{"compound": "Sn2AlLiO6", "space_group": "Pmm2", "method": "rigid-ion Morse (force field)", "cell volume per atom [Å3/atom]": 11.9}
{"compound": "RuHfSr2O6", "space_group": "I4/m", "method": "RPBE", "remark": "without LO-TO splitting", "highest optical phonon frequency at Γ [cm-1]": 772}
{"compound": "HfO2", "space_group": "Pca21", "method": "PBE", "calculated VBM–CBM gap [eV]": 4.51, "measured": "HfO2 (monoclinic, P21/c): band gap 5.8 eV"}
{"compound": "scandium monobismuthide", "space_group": "Fm-3m", "system": "in the unit cell of ScSb", "method": "PBEsol", "elastic constant C44 [GPa]": 21.86, "Poisson's ratio (Voigt–Reuss–Hill average)": 0.304, "v_L (polycrystal) [km s⁻¹]": 4.072, "transverse sound velocity v_t of the polycrystalline aggregate [km s⁻¹]": 2.160, "Debye temperature (elastic) [K]": 247.2}
{"compound": "PtTe2", "system": "sheet, +2% biaxial strain in its plane", "method": "revPBE", "IP [eV]": 4.81}
{"compound": "PbCs2F6", "space_group": "Fm-3m", "system": "at p = 0.5 GPa", "method": "PBE", "remark": "doubtful", "hole effective mass (harmonic mean over directions) [m_e]": 8.968}
{"compound": "Co4WTi", "space_group": "F-43m", "method": "WC", "calculated VBM–CBM gap [eV]": 0.00}
{"compound": "PbSnTl2I6", "space_group": "P4/mmm", "method": "PBEsol", "heat of formation [eV per atom]": -0.60}
{"compound": "PdLi2O2", "space_group": "Immm", "system": "uniaxially strained by -2.25% along [010]", "method": "MACE-MPA-0 (machine-learned potential)", "cell volume per atom [Å3/atom]": 10.7, "measured": "unstrained PdLi2O2 (Immm): volume 10.41 Å³/atom (diffraction)"}
{"compound": "Cd5HgZn2Se8", "space_group": "P3m1", "method": "mBJ", "average electron effective mass [m_e]": 0.17}
{"compound": "rhombohedral tetraaluminium tricarbide", "system": "biaxial ε_∥ = -1.5%, (0001) plane", "method": "PET-OMat-S+D3(BJ) (machine-learned potential)", "ΔE vs. the undeformed cell [meV per atom]": 7.318, "mean in-plane normal stress in the tension-positive convention [GPa]": -7.097}
{"compound": "SnSSe", "system": "nanosheet", "method": "PBE+D3(BJ)", "remark": "doubtful", "CBM depth below vacuum [eV]": 5.05}